| crystal | symmetry | system | method | remark | result | expt. |
|---|---|---|---|---|---|---|
| Ge3Si | Pmn21 | -0.75% uniaxial strain along [001] | MACE-MPA-0 (machine-learned potential) | - | strain energy 0.462 meV atom⁻¹; uniaxial stress σ (positive in tension) -0.876 GPa | - |
| trigonal Sc$_{3}$InAl$_{2}$N$_{6}$ | P3m1 | - | PET-OMAD-S (machine-learned potential) | - | Voigt–Reuss–Hill shear modulus 140.2 GPa; VRH Young's modulus 345.2 GPa; second-order elastic constant C$_{11}$ 421.1 GPa; second-order elastic constant C$_{12}$ 125.7 GPa; second-order elastic constant C$_{13}$ 93.49 GPa; second-order elastic constant C$_{33}$ 457.2 GPa | - |
| hexagonal VNbN$_{2}$ | P6$_{3}$/mmc | keeping the VMoN$_{2}$ lattice | DFT-r2SCAN | - | computed bandgap energy 0.00 eV | - |
| Ca4Bi2O | I4/mmm | -3% uniaxial strain along [001] | DFT-PBEsol | - | strain energy 6.257 meV atom⁻¹; uniaxial stress σ (positive in tension) -2.582 GPa | - |
| wurtzite gallium phosphide | P6$_{3}$mc | +1.2% uniaxial deformation along [11$\bar{2}$0] | PBE0@PBE | - | computed smallest valence-to-conduction band gap at the same k-point 2.563 eV | GaP (P63mc): band gap = 2.19 eV (nanostructure, film, 10 K, photoluminescence excitation) |
| tetragonal Li$_{2}$MnF$_{6}$ (lithium hexafluoromanganate(IV)) | P4$_{2}$/mnm | (001) biaxial strain, ε = -0.8% | DFT-PBEsol | doubtful | reciprocal of the direction-averaged inverse hole effective mass 6.672 mₑ | - |
| orthorhombic Ga$_{3}$As$_{2}$Sb | Imm2 | +1.5% biaxial strain in (001), no Poisson relaxation | DFT-PBEsol | - | average distance from each atom to its closest neighbor 2.503 Å; shortest Ga–neighbor distance in the first coordination shell 2.478 Å; maximum distance from Ga to its first-shell neighbors 2.664 Å | - |
| La2CoTiO6 | P4/mmm | - | RPBE | doubtful: it includes the strain energy of another functional's geometry | E$_{form}$ -2.63 eV per atom | - |
| WMo3S6Te2 | Imm2 | -3% biaxial strain in the (010) plane | r2SCAN+D3(BJ) | - | unit-cell edge length a 3.153 Å; cell length b 26.74 Å; lattice parameter c 5.429 Å; density ρ 6.671 g cm⁻³; average distance from each atom to its closest neighbor 2.434 Å; shortest Te–neighbor distance in the first coordination shell 2.686 Å | - |
| triclinic V$_{2}$Ni$_{3}$P$_{2}$O$_{14}$ | P$\bar{1}$ | - | PBE+U | - | maximum local spin moment 1.730 μ_B | - |
| hexagonal VTaSe$_{4}$ | P$\bar{6}$m2 | antiferromagnetic order between adjacent (10$\bar{1}$0) planes | PBE+D3(BJ) | - | density ρ 7.478 g cm⁻³; average distance from each atom to its closest neighbor 2.536 Å | - |
| trigonal Al$_{4}$Se$_{3}$S | P3m1 | (0001) biaxial strain, ε = -3% | PBE+D3(BJ) | doubtful | conduction-band effective mass 0.94 mₑ | - |
| orthorhombic InBAsP | Pmm2 | - | DFT-PBEsol | - | K$_{0}$ 88 GPa | - |
| trigonal NbWS$_{2}$Te$_{2}$ | P3m1 | under uniaxial strain of +2.4% in the [1$\bar{1}$00] direction, other dimensions fixed | DFT-PBEsol | - | electronic DOS in a window of about ±0.2 eV centered on the Fermi energy 0.634 states/eV per atom | - |
| Mg3ZnTe4 | Pm-3m | - | PET-OMat-S (machine-learned potential) | - | lowest zone-centre optic mode frequency (negative when imaginary) -47.28 1/cm | - |
| trigonal HfSSe | P3m1 | (0001) biaxial strain, ε = +0.5% | MACE-MPA-0+D3(BJ) (machine-learned potential) | - | lowest zone-centre optic mode frequency (negative when imaginary) 125.7 1/cm | - |
| MnNBr | P-6m2 | - | DFT (LDA) | not the ground state | E$_{form}$ -0.12 eV per atom | - |
| rock-salt SnS | Fm-3m | - | DFT-PBE | - | Voigt–Reuss–Hill shear modulus 31.45 GPa; VRH Young's modulus 79.16 GPa; second-order elastic constant C$_{11}$ 132.0 GPa; second-order elastic constant C$_{12}$ 15.98 GPa; second-order elastic constant C$_{44}$ 20.34 GPa; Poisson's ratio (Hill) 0.259 | SnS (Pnma): shear modulus = 14.5 GPa (ultrasonic pulse echo), Young's modulus = 39.6 GPa (ultrasonic pulse echo), Poisson's ratio = 0.37 (ultrasonic pulse echo) |
| hexagonal MnTe (manganese telluride) | P6$_{3}$/mmc | -1.5% biaxial strain in (0001), no Poisson relaxation | DFT-r2SCAN | doubtful: the result may owe much to the strain of another method's geometry | electronic DOS in a window of about ±0.2 eV centered on the Fermi energy 0.055 states/eV per atom; maximum local spin moment 4.053 μ_B | MnTe (P63/mmc): ordered moment = 4.62 μB (for Mn, at 2 K, by neutron diffraction, on a single crystal) |
| In4Al2N3As3 | Pmm2 | - | DFT-PBEsol | - | electronic DOS in a window of about ±0.4 eV centered on the Fermi energy 0.173 states/eV per atom | - |
| monoclinic KCrP$_{2}$S$_{7}$ | C2 | - | PET-OMat-S (machine-learned potential) | - | cell volume per atom 25.1 Å³ per atom | volume = 23.16 Å³/atom (diffraction) |
| hexagonal MnRuAs | P$\bar{6}$2m | (0001) biaxial strain, ε = -2% | DFT-PBE | - | cell volume per atom 14.5 Å³ per atom | unstrained MnRuAs (P-62m): volume = 14.76 Å³/atom (diffraction) |
| rhombohedral VO (vanadium monoxide) | R$\bar{3}$m | +1% uniaxial deformation along [0001] | DFT-PBE | - | unit-cell edge length a 3.178 Å; lattice parameter c 6.661 Å; density ρ 5.724 g cm⁻³; average distance from each atom to its closest neighbor 2.145 Å; shortest O–neighbor distance in the first coordination shell 2.145 Å; maximum distance from O to its first-shell neighbors 2.145 Å | unstrained VO (cubic, defect NaCl type, Fm-3m): density = 5.76 g/cm³ |
| monoclinic Hf$_{2}$W$_{5}$N$_{7}$ | C2/m | - | DFT-PBE | - | mean W-site bond distance (CN = 6) 2.212 Å | - |